Calculated properties

Task: estimate the PET-OMat-S (machine-learned potential) result for RuPt$_4$NiAl$_4$ (space group Amm2, #38).
Answer: ΔH$_f$ -0.61 eV per atom

Q: What does MACE-MPA-0+D3(BJ) (machine-learned potential) give for In$_7$GaTe$_3$Se$_5$ (space group P3m1, #156) (+1.5% biaxial strain parallel to (0001))?
A: The cell volume per atom is 32.0 Å^3/atom.

Q: What does HSE06+D3(BJ) give for Si$_2$S$_3$Se (space group Fmm2, #42) (pressure: 12 GPa)?
A: The computed band-gap energy is 0.00 eV.

Q: What does PBEsol give for Mn$_2$Co$_3$Si (space group P6$_3$/mmc, #194)?
A: The density of states N(E) averaged over approximately E$_F$ ± 0.4 eV is 1.229 states/eV per atom, the near-E$_F$ spin polarization is -21.11 %, the G$_{VRH}$ is 74.86 GPa, the Hill Young's modulus E$_H$ is 196.3 GPa, the elastic stiffness constant C$_{11}$ is 281.3 GPa and the elastic stiffness constant C$_{12}$ is 140.5 GPa.

Task: estimate the PET-OMat-S (machine-learned potential) result for Al$_2$ZnN (space group Cmcm, #63) (remark: without LO-TO splitting).
Answer: top zone-centre optical mode 503 1/cm

Task: estimate the PET-OMat-S (machine-learned potential) result for Y$_3$Ag$_4$Al$_2$ (space group C2/m, #12).
Answer: cell volume per atom 22.0 Å^3/atom

Task: estimate the HSE06+D3(BJ) result for C$_6$H$_6$N$_2$O$_2$Te (space group P$\bar{1}$, #2) (pressure: 1.5 GPa).
Answer: cell volume per atom 10.4 Å^3/atom

Task: estimate the BEEF-vdW result for chalcopyrite AgAlS$_2$.
Answer: cell volume per atom 22.0 Å^3/atom
Experimentally, it has a volume of 20.80 Å³/atom (diffraction).

Task: estimate the rMS-RPBEl result for SrTiH$_4$ (space group R$\bar{3}$m, #166).
Answer: density of states N(E) averaged over approximately E$_F$ ± 0.2 eV 0.328 states/eV per atom

Q: What does TASK give for Ta$_2$Ru$_2$Al (space group P4/mbm, #127)?
A: The computed band-gap energy is 0.00 eV.

Task: estimate the rVV10 result for GaB5N4P2 (space group P-6m2).
Answer: harmonic average of the effective mass of holes over crystal directions 0.531 mₑ

Q: What does OFR2 give for MoCo2NiSi5 (space group Cm) (remark: doubtful: it includes the strain energy of another functional's geometry)?
A: The ΔH$_f$ is -0.40 eV per atom.